PET-OMAD-S+D3(BJ) (machine-learned potential) run on CdCl2-type cadmium(II) bromide, at 4 GPa finished: average κ_L at 300 K = 2.951 W m⁻¹ K⁻¹, κ_L perpendicular to c at 300 K = 3.126 W m⁻¹ K⁻¹, c-axis lattice thermal conductivity at 300 K = 2.603 W m⁻¹ K⁻¹, directionally averaged lattice thermal conductivity at 300 K without isotope scattering = 2.968 W m⁻¹ K⁻¹
PET-OMat-S (machine-learned potential) run on CaMg2As2 (P-3m1) finished: average κ_L at 300 K = 5.366 W m⁻¹ K⁻¹, κ_L perpendicular to c at 300 K = 5.674 W m⁻¹ K⁻¹, c-axis lattice thermal conductivity at 300 K = 4.750 W m⁻¹ K⁻¹, directionally averaged lattice thermal conductivity at 300 K without isotope scattering = 5.427 W m⁻¹ K⁻¹
PET-MAD-S 1.6 (machine-learned potential) run on CaAl2Si2-type BaMg2As2 finished: average κ_L at 300 K = 5.547 W m⁻¹ K⁻¹, κ_L perpendicular to c at 300 K = 5.957 W m⁻¹ K⁻¹, c-axis lattice thermal conductivity at 300 K = 4.727 W m⁻¹ K⁻¹, directionally averaged lattice thermal conductivity at 300 K without isotope scattering = 5.606 W m⁻¹ K⁻¹
GGA-PBEsol run on trigonal InAl2N3 (P-3m1, trigonal) (remark: doubtful) finished: average κ_L at 300 K = 14.27 W m⁻¹ K⁻¹, c-axis lattice thermal conductivity at 300 K = 12.60 W m⁻¹ K⁻¹, directionally averaged lattice thermal conductivity at 300 K without isotope scattering = 14.29 W m⁻¹ K⁻¹
PET-MAD-S 1.6 (machine-learned potential) run on h-scandium mononitride finished: average κ_L at 300 K = 70.39 W m⁻¹ K⁻¹, κ_L perpendicular to c at 300 K = 46.04 W m⁻¹ K⁻¹, c-axis lattice thermal conductivity at 300 K = 119.1 W m⁻¹ K⁻¹, directionally averaged lattice thermal conductivity at 300 K without isotope scattering = 70.41 W m⁻¹ K⁻¹; vs expt.: ScN (cubic, Fm-3m): thermal conductivity 27.9 W/(m K)
PET-OMat-S+D3(BJ) (machine-learned potential) run on c-boron nitride, +3% biaxial strain in the (001) plane finished: average κ_L at 300 K = 615.1 W m⁻¹ K⁻¹, κ_L perpendicular to c at 300 K = 612.2 W m⁻¹ K⁻¹, c-axis lattice thermal conductivity at 300 K = 620.8 W m⁻¹ K⁻¹, directionally averaged lattice thermal conductivity at 300 K without isotope scattering = 1269 W m⁻¹ K⁻¹; vs expt.: unstrained BN (cubic, F-43m): thermal conductivity 760 W/(m K) (300 K), thermal conductivity 740 W/(m K) (296 K), thermal conductivity 600 W/(m K) (polycrystal)
PET-OMAD-S (machine-learned potential) run on rock salt barium sulphide (Fm-3m, cubic), at 1.5 GPa finished: average κ_L at 300 K = 6.559 W m⁻¹ K⁻¹, directionally averaged lattice thermal conductivity at 300 K without isotope scattering = 6.594 W m⁻¹ K⁻¹
PET-OMat-S (machine-learned potential) run on ZnO (F-43m) finished: average κ_L at 300 K = 55.08 W m⁻¹ K⁻¹, directionally averaged lattice thermal conductivity at 300 K without isotope scattering = 60.84 W m⁻¹ K⁻¹; vs expt.: ZnO (P63mc): thermal conductivity 60 W/(m K) (ceramic, 298 K, 0.5% porosity)
GGA-PBEsol run on trigonal Pb2SnSTe2 (P-3m1, trigonal) finished: average κ_L at 300 K = 1.281 W m⁻¹ K⁻¹, κ_L perpendicular to c at 300 K = 1.259 W m⁻¹ K⁻¹, c-axis lattice thermal conductivity at 300 K = 1.323 W m⁻¹ K⁻¹, directionally averaged lattice thermal conductivity at 300 K without isotope scattering = 1.283 W m⁻¹ K⁻¹, lowest zone-center optical phonon frequency (negative if imaginary) = 38.04 cm^-1
PET-MAD-S 1.6+D3(BJ) (machine-learned potential) run on magnesite (magnesium carbonate) finished: average κ_L at 300 K = 18.05 W m⁻¹ K⁻¹, κ_L perpendicular to c at 300 K = 17.84 W m⁻¹ K⁻¹, c-axis lattice thermal conductivity at 300 K = 18.46 W m⁻¹ K⁻¹, directionally averaged lattice thermal conductivity at 300 K without isotope scattering = 18.50 W m⁻¹ K⁻¹; vs expt.: thermal conductivity 7.95 W/(m K) (polycrystal, 99% dense, 308 K, measured on a machined disk), thermal conductivity 5.83 W/(m K) (magnesite, polycrystal, 298 K), thermal conductivity 5.83 W/(m K) (magnesite)
PET-OMat-S+D3(BJ) (machine-learned potential) run on delafossite CuGaO2 (R-3m), +3.6% uniaxial strain along [0001] finished: average κ_L at 300 K = 21.18 W m⁻¹ K⁻¹, κ_L perpendicular to c at 300 K = 16.34 W m⁻¹ K⁻¹, c-axis lattice thermal conductivity at 300 K = 30.87 W m⁻¹ K⁻¹, directionally averaged lattice thermal conductivity at 300 K without isotope scattering = 21.52 W m⁻¹ K⁻¹
PET-MAD-S 1.6 (machine-learned potential) run on B2AsSb (R3m) finished: average κ_L at 300 K = 257.4 W m⁻¹ K⁻¹, κ_L perpendicular to c at 300 K = 305.7 W m⁻¹ K⁻¹, c-axis lattice thermal conductivity at 300 K = 160.6 W m⁻¹ K⁻¹, directionally averaged lattice thermal conductivity at 300 K without isotope scattering = 316.4 W m⁻¹ K⁻¹
PET-OMat-S (machine-learned potential) run on 3C-carborundum (F-43m, cubic), at 3 GPa finished: average κ_L at 300 K = 463.1 W m⁻¹ K⁻¹, directionally averaged lattice thermal conductivity at 300 K without isotope scattering = 542.9 W m⁻¹ K⁻¹; vs expt.: SiC (β, F-43m) at ambient pressure: thermal conductivity 4.9 W/(cm K)
GGA-PBEsol run on zinc-blende AlP (F-43m) finished: average κ_L at 300 K = 86.11 W m⁻¹ K⁻¹, directionally averaged lattice thermal conductivity at 300 K without isotope scattering = 86.11 W m⁻¹ K⁻¹; vs expt.: thermal conductivity 92 W/(m K) (cubic)
PET-MAD-S 1.6 (machine-learned potential) run on rosiaite-type lead metaantimonate finished: average κ_L at 300 K = 5.078 W m⁻¹ K⁻¹, κ_L perpendicular to c at 300 K = 6.486 W m⁻¹ K⁻¹, c-axis lattice thermal conductivity at 300 K = 2.263 W m⁻¹ K⁻¹, directionally averaged lattice thermal conductivity at 300 K without isotope scattering = 5.106 W m⁻¹ K⁻¹
PET-OMat-S (machine-learned potential) run on trigonal InAl2As3 (P3m1, trigonal) finished: average κ_L at 300 K = 19.56 W m⁻¹ K⁻¹, κ_L perpendicular to c at 300 K = 23.19 W m⁻¹ K⁻¹, c-axis lattice thermal conductivity at 300 K = 12.30 W m⁻¹ K⁻¹, directionally averaged lattice thermal conductivity at 300 K without isotope scattering = 19.58 W m⁻¹ K⁻¹